Compound  Space group  Case  Theory  Remark  Formation energy [eV/atom]  experiment
TiNbCo4  Pmma  superlattice period 2 + 2  SevenNet-0 (machine-learned potential)  -  -0.26  -
Hf2Zr2C  P4/mmm  superlattice period 1 + 1  DFT-PBEsol  -  -0.28  -
LaSc2Si  Cmcm  -  DFT-HSE06  doubtful: it includes the strain energy of another functional's geometry  -0.51  -
Nb3TaTiMo2  R-3m  superlattice period 2 + 2  r2SCAN+D3(BJ)  -  -0.09  -
Sc2Ru  P4/mmm  -  DFT-r2SCAN  -  -0.44  -
V2Cr2GaSnC2  P-3m1  superlattice period 2 + 2  DFT-PBEsol  -  -0.29  -
MnCu4ZnInGa  P4/mmm  superlattice period 1 + 1  DFT-PBEsol  -  0.01  -
Cs4Cd4P2BiSb  P4mm  superlattice period 2 + 2  DFT-PBEsol  -  -0.33  -
MnCoFe2  P4/mmm  superlattice period 4 + 4  DFT-r2SCAN  doubtful: it includes the strain energy of another functional's geometry  0.04  -
VCoNiSi3  R3m  -  SevenNet-l3i5 (machine-learned potential)  -  -0.41  -
SrNiSnGe2  I4mm  -  PET-OMat-S (machine-learned potential)  -  -0.42  -
LiAu2  Fd-3m  -  DFT-HSE06  doubtful: it includes the strain energy of another functional's geometry  -0.32  -
RuBi  Pnma  -  BLYP  doubtful: it includes the strain energy of another functional's geometry  0.54  -
CoAuCuIn  P4_2/mmc  -  mBEEF  not the ground state; doubtful: it includes the strain energy of another functional's geometry  0.08  -
Pt2Mg3Ag3  R-3m  superlattice period 1 + 1  DFT-HSE06  -  -0.39  -
MoGeO2  R-3m  -  RPA@r2SCAN  -  -1.22  -
FeCoC  P2/m  superlattice period 1 + 1  DFT-r2SCAN  doubtful: it includes the strain energy of another functional's geometry  0.22  -
SrCu2O2  I4_1/amd  -  vdW-DF2  -  -1.73  -
MgMnSe2  P4/mmm  3 + 3 superlattice  DFT-r2SCAN  not the ground state  -1.17  -
AlB2-type zirconium boride  P6/mmm  -  TM  -  -1.11  formation enthalpy -76 kcal/mol
MnNi2Pd2Cu3  P4mm  1 + 1 superlattice  DFT-PBEsol  -  -0.04  -
chromium(III) phosphide (CrP)  P6_3/mmc  -  DFT (LDA)  -  -0.63  CrP (Pnma): formation enthalpy -106.7 kJ/mol (298 K, relative to red phosphorus)
NbVRu4Zn2  P4/mmm  superlattice period 1 + 1  PET-MAD-S 1.6 (machine-learned potential)  -  -0.30  -
sodium metatantalate (NaTaO3)  R3c  -  DFT (LDA)  doubtful: it includes the strain energy of another functional's geometry  -3.00  NaTaO3 (orthorhombic perovskite, Pnma): formation enthalpy -1378 kJ/mol (powder, 298 K, oxide melt solution calorimetry with thermochemical cycle)
TiRh3  Pm-3m  -  RPA@r2SCAN  -  -0.63  -
KHSO3  P-1  -  DFT-HSE06  -  -1.49  -
ZrSeTe  P-3m1  -  DFT (LDA)  doubtful: it includes the strain energy of another functional's geometry  -1.10  -
ZrTa2NiSi4  Pm  -  LAK  doubtful: it includes the strain energy of another functional's geometry  -0.36  -
L12 TiPd3  -  -  DFT-PBEsol  -  -0.67  TiPd3 (P63/mmc): formation enthalpy -260 kJ/mol, or -0.6737 eV/atom (powder, direct synthesis calorimetry)
LaNbVSi2C  P4/mmm  1 + 1 superlattice  OFR2  doubtful: it includes the strain energy of another functional's geometry  -0.65  -
PdPtAuZn  P4/mmm  superlattice period 2 + 2  PET-MAD-S 1.6 (machine-learned potential)  -  -0.35  -
Cr3Sn  P6_3/mmc  -  DFT-PBEsol  -  0.23  -